Calculated properties

| formula | space group | system | functional | remark | result | measured |
|---|---|---|---|---|---|---|
| Ag2SnBi | P3m1 | - | SevenNet-l3i5 (machine-learned potential) | - | formation energy 0.07 eV/atom | - |
| Ca6AlFeO2 | Fm-3m | - | DFT (PBEsol) | - | volume 21.5 Å³/atom | - |
| Sc2MnCdC | P4/mmm | - | DFT-LDA | not the ground state; doubtful | formation energy -0.42 eV/atom | - |
| tetragonal Co$_{8}$Hf | I4/mmm, no. 139 | - | HSE06 hybrid DFT | - | net magnetic moment 1.47 μB/atom | - |
| orthorhombic ordered Mo$_{0.75}$W$_{0.25}$Te$_{2}$ | Imm2, no. 44 | under biaxial strain of +1.5% in the (010) plane, other dimensions fixed | rev-vdW-DF2 | - | hole mass (harmonic mean over directions) 1.359 m_e; energy relative to the unstrained cell 5.212 meV/atom; mean in-plane stress, positive in tension 2.219 GPa | - |
| tetragonal Ba$_{2}$BiCu$_{4}$Sn$_{3}$ | P-4m2, no. 115 | +2% (100) biaxial strain | DFT (PBEsol) | - | volume 23.8 Å³/atom | - |
| hexagonal SbTa$_{5}$ | P-62m, no. 189 | - | SevenNet-l3i5 (machine-learned potential) | - | formation energy 0.05 eV/atom | - |
| fluorite-type GeO$_{2}$ | - | - | HSE06 hybrid DFT | - | volume 8.8 Å³/atom | GeO2 (P42/mnm): volume 9.26 Å³/atom (diffraction) |
| tetragonal CoFe$_{6}$Si$_{7}$ | P4/mmm, no. 123 | - | DFT (PBEsol) | - | density of states within about 0.4 eV of the Fermi level 0.523 states/eV per atom; spin polarisation near the Fermi level 4.23 %; shear modulus (Hill average) 106.9 GPa; Young's modulus (Hill average) 280.8 GPa; elastic constant C11 443.5 GPa; elastic constant C12 157.1 GPa | - |
| NbCoNiAl | P42/mmc | - | SevenNet-l3i5 (machine-learned potential) | - | volume 13.4 Å³/atom | - |
| Na4HgP2 | R-3m | - | DFT (PBEsol) | - | lowest optical phonon at the zone centre (negative if imaginary) 43.76 cm⁻¹ | - |
| BaMn2Ge2 | I4/mmm | - | PBEsol+DMFT | - | largest lasting moment of a d shell in the paramagnet 2.484 μB; largest instantaneous moment of a d shell 2.964 μB | - |
| orthorhombic NO$_{3}$Sr$_{2}$Ta | Immm, no. 71 | - | DFT-LDA | - | theoretical band gap 0.60 eV | - |
| tetragonal Gd$_{2}$InLi$_{2}$ | P4/mbm, no. 127 | - | DFT (PBEsol) | - | net magnetic moment 3.09 μB/atom | - |
| Ir4Rh5Ni | P4/mmm | - | SevenNet-0 (machine-learned potential) | - | formation energy 0.03 eV/atom | - |
| tetragonal ordered Cs$_{0.5}$Rb$_{0.5}$Br$_{0.5}$I$_{0.5}$ | P4/mmm, no. 123 | under uniaxial strain of -3% in the [100] direction | optB88-vdW | - | energy relative to the unstrained cell 1.720 meV/atom; uniaxial stress, positive in tension -0.240 GPa | - |
| orthorhombic Cu$_{7}$Pt$_{5}$ | Cmmm, no. 65 | - | DFT (PBEsol) | - | bulk modulus 214 GPa | - |
| hexagonal Se$_{2}$Si | P6$_{3}$/mmc, no. 194 | - | HISS | - | theoretical band gap 0.00 eV | Se2Si (phase not stated): band gap 2.4 eV |
| monoclinic ordered HgSe$_{0.5}$Te$_{0.5}$ | C2, no. 5 | - | r2SCAN meta-GGA | - | energy relative to the I-42m order 0.914 meV/atom | - |
| tetragonal Ge$_{4}$NiZr | P4/mmm, no. 123 | - | PET-OMat-S (machine-learned potential) | - | shear modulus (Hill average) 48.66 GPa; Young's modulus (Hill average) 125.2 GPa; Poisson's ratio (Hill average) 0.286; longitudinal speed of sound in a polycrystal 4.912 km/s; transverse speed of sound in a polycrystal 2.689 km/s; elastic Debye temperature 339.9 K | - |
| monoclinic ordered CdSe$_{0.125}$S$_{0.375}$Te$_{0.5}$ | C2, no. 5 | cell parameters taken from Hg$_{8}$SeS$_{3}$Te$_{4}$ | DFT (PBEsol) | - | hole mass (harmonic mean over directions) 0.168 m_e | - |
| tetragonal La$_{4}$OPb$_{2}$ | I4/mmm, no. 139 | uniaxial ε_[100] = -3.6%, ε$_{⊥}$ = 0 | r2SCAN meta-GGA | - | density of states within about 0.2 eV of the Fermi level 1.109 states/eV per atom; energy relative to the unstrained cell 15.56 meV/atom; uniaxial stress, positive in tension -4.764 GPa | - |
| orthorhombic AgCNSe | Pnnm, no. 58 | under biaxial strain of +2.4% in the (010) plane, other dimensions fixed | r2SCAN meta-GGA | - | mean electron effective mass 0.48 m_e | - |
| trigonal ordered Cs$_{0.5}$K$_{2.5}$Sb | P3m1, no. 156 | - | HSE06 hybrid DFT | - | theoretical smallest direct gap 0.904 eV; hole mass (harmonic mean over directions) 1.556 m_e | - |
| hexagonal InN$_{2}$Y$_{3}$ | P6$_{3}$/mmc, no. 194 | under 12 GPa pressure | WC | - | density of states within about 0.4 eV of the Fermi level 0.404 states/eV per atom | - |
| C4H10N4O2 | P21/c | +3.6% shear strain between [010] and [001] | r2SCAN+D3(BJ) | - | mean electron effective mass 2.56 m_e | - |
| triclinic Au$_{2}$Nb$_{3}$V | P-1, no. 2 | - | PET-OMAD-S (machine-learned potential) | - | volume 16.5 Å³/atom | - |
| orthorhombic ordered Sc$_{0.6}$In$_{0.4}$N | Immm, no. 71 | +3% (100) biaxial strain | r2SCAN+SOC | - | energy relative to the unstrained cell 27.94 meV/atom; mean in-plane stress, positive in tension 12.00 GPa | - |
| rhombohedral Nb$_{8}$TaZr$_{3}$ | R3m, no. 160 | +1% (10-10) biaxial strain | HSE06 hybrid DFT | - | theoretical band gap 0.00 eV | - |
| Ag4Si3 | I4mm | - | MACE-MPA-0 (machine-learned potential) | - | formation energy 0.28 eV/atom | - |
| triclinic C$_{6}$H$_{12}$Se$_{2}$ | P-1, no. 2 | - | BLYP+D3 | doubtful | hole mass (harmonic mean over directions) 4.275 m_e | - |
| Co4NiAg3 | R-3m | on the lattice of Co4NiCu3 | r2SCAN meta-GGA | - | mean distance to the nearest neighbour 2.493 Å; mean distance from the Ag site to its 12 nearest neighbours 2.499 Å | - |